Computed values

1. TiAgZnCd (P4mm): optB86b-vdW atomic volume 16.9 Å³/atom
2. Cu₅InTe (P4/mmm): vdW-DF-C09 atomic volume 15.9 Å³/atom
3. Ag₅Sn (R32): DFT (r2SCAN) atomic volume 18.2 Å³/atom
4. RhPdZnAl (P4mm), at 6 GPa: DFT (PBEsol) atomic volume 13.1 Å³/atom
5. ordered GaP₀.₂₅As₀.₇₅ (Pm): GFN1-xTB (tight binding) atomic volume 23.6 Å³/atom
6. ordered In₀.₂Ga₀.₄Al₀.₄P (Cm): DFT (r2SCAN) atomic volume 21.4 Å³/atom
7. Cu2Ga2SeTe3 (C2): vdW-DF-cx atomic volume 26.5 Å³/atom
8. CuSnBi (P6₃mc): hybrid DFT (HSE06) (remark: doubtful: the cell's symmetry or starting geometry may have kept it from a lower structure) atomic volume 25.0 Å³/atom
9. rock salt calcia: DFT (PBEsol) atomic volume 13.6 Å³/atom [lab value: volume 13.92 Å³/atom (300 K, diffraction)]
10. ordered Ca₄Sn₀.₅Ge₀.₅P (I4/mmm), pressurized to 1 GPa: DFT (LDA) atomic volume 27.7 Å³/atom
11. VMoSi₃Ge (Cm), (100) biaxial strain, ε = +4.5%: DFT (PBEsol) atomic volume 14.3 Å³/atom
12. Zr₃Pd₄Bi₄ (I4̄2m): HISS atomic volume 23.8 Å³/atom